Crystal  Space group  Theory  K$_0$ [GPa]  lab value
Ga$_2$ZnNi  P$\bar{3}$m1, #164  PET-OMat-S (machine-learned potential)  39  -
hcp strontium  -  r2SCAN  12  Sr (Fm-3m): bulk modulus = 12 GPa
fcc titanium  -  GFN1-xTB (tight binding)  152  Ti (hcp, P63/mmc): bulk modulus = 107 GPa (polycrystal)
ordered CsAuBr2.5I0.5  Fmm2, orthorhombic  PET-MAD-S 1.6 (machine-learned potential)  17  -
VCdO$_3$  P4mm, #99  PBEsol  76  -
TaW  Cmmm  r2SCAN  255  -
TlPbI$_3$ (thallium lead triiodide)  Pm$\bar{3}$m, #221  PET-OMat-S (machine-learned potential)  15  -
Ruddlesden–Popper Sn$_2$Ba$_3$O$_7$  -  rigid-ion Morse (force field)  117  -
Mo4BCP2  P-3m1  SevenNet-0 (machine-learned potential)  280  -
wurtzite gallium(III) antimonide  P6$_3$mc, #186  MACE-MPA-0+D3(BJ) (machine-learned potential)  56  GaSb (F-43m): bulk modulus = 57 GPa
ordered Hf$_{0.5}$Ti$_{0.5}$N  P4/nmm, #129  PBE  252  -
ordered Sn$_{0.5}$Si$_{0.5}$O$_2$  P2, #3  SevenNet-l3i5 (machine-learned potential)  23  -
Cs$_3$SbAsBr$_9$  P3m1, #156  PET-OMat-S (machine-learned potential)  9  -
L12 Ni3Pt  Pm-3m  r2SCAN  224  -
Ge$_5$C$_3$  P$\bar{4}$3m, #215  PBEsol  135  -
VIr$_2$RuO$_8$  Cmm2, #35  PET-OMat-S (machine-learned potential)  232  -